Simulation summary

[GGA-PBEsol] Mg4NiAg3Sb4 (#215): volume per atom = 21.3 A^3/atom
[GGA-PBE] VWCP (R3m): formation enthalpy = -0.36 eV/atom
[vdW-DF-cx] MgAl2GeN4 (#82), lattice fixed to that of MgGa2GeN4 (remark: doubtful): reciprocal of the direction-averaged inverse hole effective mass = 1.572 m0
[GGA-PBEsol] InAl2Sb3 (#119) (remark: without LO-TO splitting): maximum zone-center phonon frequency (no LO-TO splitting) = 322 cm⁻¹
[SevenNet-0 (machine-learned potential)] white tin (Sn), (001)-plane biaxial strain: +1.5%: strain-induced change in total energy = 2.581 meV/atom, direction-averaged in-plane stress σ_ip (positive for tension) = 0.929 GPa
[r²SCAN] NaZnGe (#129): Hill-averaged shear modulus G_H = 20.64 GPa, VRH-averaged elastic modulus E = 52.45 GPa, C11 = 62.85 GPa, C12 = 19.36 GPa, C13 = 31.37 GPa, C33 = 53.32 GPa
[PBEsol+D3] GaBP2 (P3m1) (remark: doubtful: the gap is so narrow that the bands may be inverted): reciprocal of the direction-averaged inverse hole effective mass = 0.325 m0
[LDA] LiH (#225), pressure: 20 GPa: Hill-averaged shear modulus G_H = 83.46 GPa, VRH-averaged elastic modulus E = 196.2 GPa, C11 = 246.3 GPa, C12 = 27.88 GPa, C44 = 69.65 GPa; vs observed: LiH (Fm-3m) at ambient pressure: shear modulus = 36 GPa (isotropic average of measured elastic constants), Young's modulus = 76 GPa (polycrystal, 298 K, 7Li isotope, ultrasound), C11 = 63.6 GPa (single crystal, ultrasonic sound velocity), C44 = 42.4 GPa (single crystal, ultrasonic sound velocity); LiH (NaCl type, Fm-3m) at ambient pressure: C12 = 14.8 GPa (single crystal, 298 K, 7Li isotope, ultrasonic)
[GGA-PBEsol] ZnAl2O4 spinel (#227), +0.8% [001] uniaxial strain: strain-induced change in total energy = 0.281 meV/atom, uniaxial tensile stress (negative in compression) = 1.423 GPa
[HSE06@PBE] B1 ZnO: calculated energy gap = 2.72 eV; vs observed: ZnO (phase not stated): band gap = 3.4 eV (intrinsic, undoped)
[PW91] FeSi-type PtAl, pressure: 3 GPa: volume per atom = 14.6 A^3/atom
[GGA-PBEsol] Al2BP3 (P3m1), -0.8% biaxial strain in the (0001) plane: strain-induced change in total energy = 1.397 meV/atom, direction-averaged in-plane stress σ_ip (positive for tension) = -1.605 GPa
[GGA-PBEsol] B11 ZrAg (P4/nmm), +1.2% uniaxial strain along [110]: D(E) averaged from about 0.2 eV below to about 0.2 eV above E_F = 0.566 states/eV per atom, mean Fermi speed = 4.708 10⁵ m/s, direction-averaged Drude plasma frequency = 4.541 eV, mean ρ_0 × λ over crystal directions = 12.81 10⁻¹⁶ Ω m², strain-induced change in total energy = 1.327 meV/atom, uniaxial tensile stress (negative in compression) = 1.725 GPa
[r²SCAN] ScSe (Fm-3m), on the lattice of ScS (remark: doubtful): bulk resistivity at room temperature = 22.8 μΩ-cm
[MS2] CsCl-type MgPd (Pm-3m), -1% biaxial strain in the (001) plane (remark: doubtful): mean Fermi speed = 6.143 10⁵ m/s, strain-induced change in total energy = -3.645 meV/atom
[PBE+D3(BJ)] B2NP (#38): Hill-averaged shear modulus G_H = 79.12 GPa, VRH-averaged elastic modulus E = 204.4 GPa, Poisson's ratio ν_H in the Hill approximation = 0.292, speed of sound (longitudinal, polycrystalline) = 10.09 km s⁻¹, transverse acoustic velocity v_T in polycrystalline form = 5.472 km s⁻¹